First-principles data

SnPo (R-3m)
functional: r²SCAN+rVV10
magnetic moment per atom: 0.0 Bohr magnetons per atom

lithium cesium molybdate (CsLiMoO4) (F-43m)
functional: r²SCAN+rVV10
volume: 21 Å³ per atom

Th2Pb (Pnma)
functional: DFT-r2SCAN
magnetic moment per atom: 0.0 Bohr magnetons per atom

LiBF4 (Cmcm)
functional: r²SCAN+rVV10
mass density: 2.68 g/cm3
E_coh per atom: 5.12 eV/atom
measured: LiBF4 (P3121): density = 1.967 g/cm³

K3Cu3P2 (Cmcm)
functional: r²SCAN+rVV10
enthalpy of formation: -0.4 eV/atom

caesium tantalate (CsTaO3) (Cmcm)
functional: DFT-r2SCAN
volume: 22 Å³ per atom

KGe7As8P3 (Pmc21)
functional: r²SCAN+rVV10
remark: without LO-TO splitting
highest-frequency Γ mode without LO–TO splitting: 377 cm-1

TbTl (P4/mmm)
functional: PBEsol, quasi-harmonic to first order
PBEsol coefficient of linear thermal expansion (CLTE) at room temperature, averaged over the three axes: 16.7 10⁻⁶/K
DFT-PBEsol average linear TEC in the range 300–1000 K: 16.9 10⁻⁶/K
average Grüneisen parameter at room temperature (PBEsol): 1.91
thermal pressure coefficient αK_T at room temperature (PBEsol): 3.06 MPa/K

Na3Ag3P2 (R-3m)
functional: r²SCAN+rVV10
mass density: 4.34 g/cm3
formation energy ΔEcp relative to the most competing phases: 50 meV atom⁻¹
E_coh per atom: 2.78 eV/atom

NbOF2 (C2), gap: HSE06, wavelength: 589, thickness: 500
functional: DFT-r2SCAN
calculated Kane energy EP of the lowest direct interband transition: 0.01 eV

LaOs2Al2B (P4/mmm)
functional: DFT-r2SCAN
enthalpy of formation: -0.6 eV/atom

LiNiSb (P-43m)
functional: DFT-r2SCAN
formation energy ΔEcp relative to the most competing phases: 38 meV atom⁻¹
DOS at EF: 0.52 per eV per atom

lithium tetrahydridogallate (LiGaH4) (I41/a)
functional: r²SCAN+rVV10
scattering efficiency S of the strongest band at Raman shifts from 1500 to 3000 cm⁻¹: 1853.8 10⁻⁹ per cm and steradian

LiMg2Zn3 (P63/mmc)
functional: DFT-r2SCAN
width of the spectral range with hyperbolic behavior: 0.00 eV
chroma C*: 1
L*: 91
red–green coordinate a*: 0.00
b* (yellowness/blueness): -1
lowest of the three principal plasma energies: 6.17 eV

SrYPt2As2 (P63/mmc)
functional: DFT-r2SCAN
magnetic moment per atom: 0.0 Bohr magnetons per atom

AgCdBr3 (R-3)
functional: DFT-HSE06
calculated minimum direct band gap: 3.25 eV
mass density: 4.92 g/cm3
formation energy ΔEcp relative to the most competing phases: 19 meV atom⁻¹

La4Lu (R-3m)
functional: r²SCAN+rVV10
volume: 35 Å³ per atom

NiPdBe2 (P4/mmm)
functional: DFT-r2SCAN
calculated bandgap: 0.0 eV

K8Li6Be6GeF30 (P3)
functional: r²SCAN+rVV10
mass density: 2.22 g/cm3
E_coh per atom: 4.67 eV/atom

Sr3PdGa5 (P-62m), wavelength: 633, thickness: 10
functional: DFT-PBEsol
⟨σ_abs⟩/V over the 700–1350 nm band for a small sphere in H₂O: 7.8 μm² per μm³
avg. imaginary dielectric constant from band-to-band transitions (800–2500 nm): 27.5

MnSn2F6 (P1)
functional: DFT-r2SCAN
mass density: 4.87 g/cm3
formation energy ΔEcp relative to the most competing phases: 12 meV atom⁻¹
E_coh per atom: 4.22 eV/atom

Pt3TlB2 (P6/mmm)
functional: DFT-PBEsol
enthalpy of formation: 0.0 eV/atom

LaBe2Si2 (I4/mmm)
functional: DFT-PBEsol
Allen–Dynes logarithmic average frequency: 22.8 meV
London magnetic penetration depth of the defect-free crystal: 49 nm
ξ0 (clean limit): 148 nm
superconducting gap anisotropy on the Fermi surface: 39 %
electron–phonon coupling constant times mean square phonon energy: 600 meV²

Ca2C6Te (P-3m1)
functional: DFT-PBE
mass density: 3.47 g/cm3
formation energy ΔEcp relative to the most competing phases: -14 meV atom⁻¹
E_coh per atom: 6.34 eV/atom
DOS at EF: 0.12 per eV per atom

CaTa4O11 (P6322)
functional: DD-r²SCANH with spin-orbit coupling
calculated bandgap: 5.7 eV
measured: band gap = 4.4 eV (powder)

cubic sodium tetraselenophosphate (I-43m)
functional: r²SCAN+rVV10 with independent particles and HSE06's gap, where absorption reaches 1 per μm
remark: 1.21 eV above the gap
optical absorption edge taken at α = 1 μm⁻¹: 3.22 eV

LuBiS3 (R3c)
functional: r²SCAN+D4
magnetic moment per atom: 0.0 Bohr magnetons per atom

YCuTe2 (P3m1)
functional: a calculation of effective masses (r²SCAN on HSE06's structure, without spin-orbit coupling)
effective electron mass mn* in the direction of lowest mass: 0.48 m₀
heaviest principal electron mass: 1.35 m₀
conduction-band density of states effective mass: 1.77 m₀
CB to CB+1 separation ΔE at the CBM k-point: 1.76 eV
smallest vertical gap to the next band up among states near the conduction band edge: 1.55 eV
mean hole effective mass mh*: 0.49 m₀

BaAg2Te2 (Pnma)
functional: DD-RSH-CAM with spin-orbit coupling
calculated lowest direct band-to-band transition energy minus band gap in DD-RSH-CAM: 0.00 eV

beryllium titanate (BeTiO3) (R3c), temperature: 600
functional: DFT-r2SCAN
four-phonon contribution to the total scattering rate of heat-carrying phonons at 600 K (BTE, r2SCAN): 19 %
mean free path above which phonons carry half of the heat at 600 K (Boltzmann transport, r²SCAN): 2.6 nm

InSnSeCl (Pmn21)
functional: HSE06 with spin-orbit coupling
calculated bandgap: 1.1 eV

PdBrCl (P3m1)
functional: rev-vdW-DF2
enthalpy of formation: -0.5 eV/atom